Simulation summary

With LDA, we obtain for Al₄TeSeP₂ (Fmm2) (at 1.5 GPa) a density of states within about 0.2 eV of the Fermi level of 0.303 states/eV per atom. With PBEsol, we obtain for TaNbN2 (P-6) (-1% biaxial strain in the (0001) plane) (remark: doubtful) a density of states within about 0.4 eV of the Fermi level of 0.132 states/eV per atom. With PET-OMat-S (machine-learned potential), we obtain for GeSi₃ (P4̄m2) (under biaxial strain of -3% in the (001) plane) (remark: without LO-TO splitting) a highest zone-center phonon of 496 cm-1. Experiment gives Si0.75Ge0.25 (diamond-type random alloy, Fd-3m) a highest zone-centre phonon of 502 cm⁻¹ (film, 300 K, Raman scattering). Calculations on Hf₂Ti₅N₇ (Immm) with PBE yield a density of states within about 0.4 eV of the Fermi level of 0.387 states/eV per atom. Calculations on HfTi6N7 (I4/mmm) (-2% biaxial strain in the (001) plane) with r²SCAN yield a strain normal to the (001) plane of 0.916 %. With PBE+D3, we obtain for GeSe₂ (Ibam) (cell parameters taken from SiSe₂) a hole mass (harmonic mean over directions) of 1.568 m_e. With LDA, we obtain for Pb₅Se₂Te₃ (C2/m) (biaxially strained by +1% in the (001) plane, cell otherwise fixed) (remark: doubtful: the gap is so narrow that the bands may be inverted) a hole mass (harmonic mean over directions) of 0.081 m_e. With PET-OMat-S+D3(BJ) (machine-learned potential), we obtain for CsLiH₄SO₅ (Cm) (under biaxial strain of -3% in the (001) plane) a volume of 12.1 Å³/atom. In the lab, unstrained CsLiH4SO5 (Cm) shows a volume of 12.84 Å³/atom (diffraction). Calculations on HfCrTiN₃ (Imm2) with PBEsol yield a formation energy of -1.48 eV/atom. With PBE+D3(BJ), we obtain for Re₂S₃Se (Pm) a density of 8.466 g/cm³, a mean distance to the nearest neighbour of 2.408 Å, a lattice constant a of 7.263 Å, a lattice constant b of 3.045 Å, a lattice constant c of 9.779 Å and a β of the conventional cell of 96.64 °. Calculations on Mn₆O (P3̄1m) (+1% [0001] uniaxial strain) with PBEsol yield a volume of 9.8 Å³/atom. Calculations on zinc-blende ZnS (F-43m) with PET-OMat-S (machine-learned potential) yield an energy relative to the P63mc structure of -0.23 meV/atom. Calculations on Ca₂F₃Cl (R3m) (at 6 GPa) with PBE yield a lattice constant a of 3.794 Å, a lattice constant c of 22.77 Å, a density of 3.029 g/cm³, a mean distance to the nearest neighbour of 2.332 Å, a shortest distance from Ca to its first shell of neighbours of 2.226 Å and a longest distance from Ca to its first shell of neighbours of 2.484 Å. Calculations on TaIrSi₂ (Pmn2₁) (under biaxial strain of -3% in the (001) plane) with PBE yield a density of states within about 0.2 eV of the Fermi level of 0.395 states/eV per atom, an energy relative to the unstrained cell of 27.42 meV/atom and a mean in-plane stress, positive in tension of -10.18 GPa. Calculations on WPI (P6̄m2) (at 1 GPa) with LDA yield a volume of 19.0 Å³/atom. With PBE, we obtain for ZrTiO₄ (P2₁2₁2) (under biaxial strain of -1% in the (010) plane) a lowest optical phonon at the zone centre (negative if imaginary) of 91.63 cm⁻¹, a mean electronic relative permittivity of 6.247 and a long-wavelength refractive index (mean over directions) of 2.499. Measurements on ZrTiO4 (Pbcn) find a refractive index of 2.2 (film, at 500 nm).